DFT results

Calculations on Bi2Ga4O9 [Pbam] with DD-r2SCANH with spin-orbit coupling yield a calculated electronic band gap of 4.95 eV. Measurements on Bi2Ga4O9 (Pbam) find a band gap of 2.75 eV (powder).

Calculations on rhombohedral intermetallic La$_{3}$Ir$_{2}$ [#148] with PBEsol yield a shear modulus of 17 GPa and a Young's modulus of 48 GPa.